Simulation summary

- Fe2Co4AgSi [R-3m]: PET-OMat-S (machine-learned potential) lowest optical-branch frequency at the BZ center (negative for an imaginary mode) 129.6 1/cm
- CdSe (cadmium selenide) [F4̄3m], lattice fixed to that of CdS: PBE+D3(BJ) calculated Eg 0.82 eV; vs measured: unstrained CdSe (zincblende, F-43m): band gap 1.67 eV
- YNbO4 [P-4m2]: r2SCAN+D3(BJ)-ATM (remark: doubtful) mh* (harmonic average over directions) 1.401 m_e
- Co₇Fe₂Pt [P3m1]: PBEsol (remark: doubtful: it includes the strain energy of another functional's geometry) enthalpy of formation 0.09 eV per atom
- CuInSe2 [P-4m2]: optB88-vdW (remark: without LO-TO splitting) maximum zone-center phonon frequency (no LO-TO splitting) 200 1/cm; vs measured: CuInSe2 (I-42d): highest zone-centre phonon 212 cm⁻¹ (unpolarised far-infrared reflectivity)
- GeNi₄Si₃ [Pm]: PBE atomic volume 12.6 Å³ per atom
- β-silicon nitride, -2.25% biaxial strain parallel to (101̄0): WC mh* (harmonic average over directions) 1.024 m_e
- TaMo2 [Fmmm]: PET-MAD-S 1.6 (machine-learned potential) atomic volume 16.4 Å³ per atom